Computed values

formula	space group	system	theory	mean atomic volume [Å^3/atom]	lab value
GeTiZn2	P4/mmm	-	DFT-r2SCAN	14.7	-
Cu2InS3	Fdd2	-	DFT-r2SCAN	19.8	-
Fe8Al	R-3	-	DFT-r2SCAN	11.8	-
O8RbS2Tl	R32	-	r2SCAN+rVV10	14.3	-
Ag4HfTe4	I-42m	-	r2SCAN+rVV10	30.7	-
Co4HoNi	P-6m2	-	DFT-r2SCAN	13.5	-
Ge2Te3	Cc	-	r2SCAN+rVV10	32.4	-
HfMg2Sc2	I4/mmm	-	DFT-r2SCAN	23.2	-
SrPtSi	P-6m2	-	DFT-r2SCAN	23.3	-
2H-PbI2	P-3m1	-	r2SCAN+rVV10	42.3	volume 41.79 Å³/atom (diffraction)
monoclinic HfO2	P21/c	-	r2SCAN+U	11.5	volume 11.53 Å³/atom (diffraction)
cubic PbTiO3	Pm-3m	-	DFT-r2SCAN	12.2	PbTiO3 (P4mm): volume 12.66 Å³/atom (90 K, diffraction)
Au3Rh2Y3	P4/mmm	-	DFT-r2SCAN	20.2	-
Pb2Se3	C2/m	nonmagnetic calculation	rev-vdW-DF2	29.2	-
B6GaO18Sr6Y	R-3	-	DFT-HSE06	12.3	-
CaPd2Ga	Pnma	-	revTPSS	18.2	-
clinopyroxene CaGe2O6Zn	C2/c	-	DFT-r2SCAN	11.9	volume 12.01 Å³/atom (298 K, diffraction)
Ga2O4Sr	P63	-	DFT-r2SCAN	14.4	Ga2O4Sr (P21/c): volume 14.42 Å³/atom (diffraction)
LaZn2	Imma	-	DFT-r2SCAN	22.1	volume 23.00 Å³/atom (diffraction)
GdCuSb2	P4/nmm	-	DFT-r2SCAN	23.2	-
O6SbTaTi	Cc	-	r2SCANh	12.2	-
NaCl-type SbY	-	-	r2SCAN+rVV10	29.6	volume 29.28 Å³/atom (diffraction)
Cd3MgSe4	I-42m	-	DFT-HSE06	28.2	-
Ca3IrSi3	Cmcm	-	DFT-r2SCAN	20.8	-